Mg3Hg5S8 in No. 160, pressure: 2 GPa by PET-OMAD-S (machine-learned potential) => volume per atom 23 Å^3/atom
SrSc2HfO6 in No. 123 by r2SCAN => E_f -3.1 eV atom⁻¹
NiCuAg in Imma, at 4.5 GPa by HISS => volume per atom 13 Å^3/atom
Ag3O2 in No. 166 by r2SCAN => volume per atom 17 Å^3/atom
RhPdIn2 in No. 225 by HISS => theoretical energy band gap 0.0 eV
CaIn2Sb in No. 123 by HSE06 => density of states within about 0.2 eV of the Fermi energy 0.398 states/eV per atom, elastic constant C11 45.48 GPa, elastic constant C12 41.04 GPa, elastic constant C13 32.02 GPa, elastic constant C33 38.37 GPa, elastic constant C44 13.39 GPa
hexagonal diamond elemental silicon in No. 194, shear strain of +2.25% between the [11-20] and [0001] directions by PBEsol (remark: doubtful: the gap is so narrow that the bands may be inverted) => CBM effective mass 0.27 m_e; vs expt.: unstrained Si (phase not stated): electron mass 0.19 m_e (light electrons (smaller of two masses))
Zn4SSe3 in Pmm2 by GW (G0W0@PBE) => theoretical direct gap Eg,dir 2.513 eV
C28F14O6 in P21/c by r2SCAN+D3(BJ) (remark: doubtful: it includes the strain energy of another functional's geometry) => E_f -0.7 eV atom⁻¹
TiSSe, atomically thin sheet by SevenNet-l3i5 (machine-learned potential) (remark: without LO-TO splitting) => highest-frequency Γ mode without LO–TO splitting 355 cm-1
Fe8GaN4 in No. 87 by PBEsol => magnetization M 0.4 Bohr magnetons per atom
Au2Sn3Pb in No. 132 by LAK (remark: doubtful: the k-mesh, or the interpolation on it, may be too coarse) => density of states within about 0.4 eV of the Fermi energy 0.516 states/eV per atom
Si5C3Ge2 in No. 156 by PET-MAD-S 1.6 (machine-learned potential) => Voigt–Reuss–Hill shear modulus 77.16 GPa, isotropic Young's modulus in the Voigt–Reuss–Hill (VRH) scheme 193.8 GPa, elastic constant C11 210.4 GPa, elastic constant C12 57.19 GPa, elastic constant C13 94.59 GPa, elastic constant C33 320.3 GPa
Ca3Cu2O4Cl2 in No. 139, biaxial ε∥ = -2%, (100) plane by rev-vdW-DF2 => theoretical energy band gap 0.0 eV; vs expt.: unstrained Ca3Cu2O4Cl2 (I4/mmm): band gap 1.4 eV (single crystal, 77 K, scanning tunnelling spectroscopy)
Sc2SbS in No. 59 by optB88-vdW => density of states within about 0.2 eV of the Fermi energy 0.537 states/eV per atom
TaRhCoZn in I-4m2 by SevenNet-0 (machine-learned potential) => elastic constant C44 39.66 GPa, Poisson's ratio (Voigt–Reuss–Hill average) 0.428, polycrystalline P-wave velocity 4.339 km s⁻¹, shear sound speed (polycrystalline) 1.538 km s⁻¹, Debye temperature from elastic constants 215.6 K
Cd6S2Se3Te in Cm, +0.8% biaxial strain in the (001) plane by HSE06 => volume per atom 29 Å^3/atom
LaVSe4 in No. 88 by r2SCAN => theoretical direct gap Eg,dir 0.603 eV
CHN in No. 107 by RPA@r2SCAN => E_f 0.3 eV atom⁻¹
Ag2ZnBr2I2 in No. 1 by GFN1-xTB (tight binding) => volume per atom 34 Å^3/atom
CoRh3Sb4S4 in No. 146 by HSE06 => theoretical direct gap Eg,dir 1.840 eV, mh* (harmonic average over directions) 0.355 m_e
Mn2Co2Al7 in No. 12 by PBEsol (remark: doubtful: this method may have relaxed the cell to another structure than the given one) => density of states within about 0.4 eV of the Fermi energy 0.664 states/eV per atom, spin polarization near the Fermi level -1.59 %, largest on-site spin moment 0.078 Bohr magnetons
In4N3P in No. 8, biaxial ε∥ = +2.4%, (001) plane by GFN1-xTB (tight binding) => strain energy 7.642 meV per atom, mean biaxial stress (tension positive) 2.593 GPa
ThSi2-type yttrium disilicide, biaxial ε∥ = +0.5%, (110) plane by r2SCAN => ε⊥ (normal to the (110) plane) -0.349 %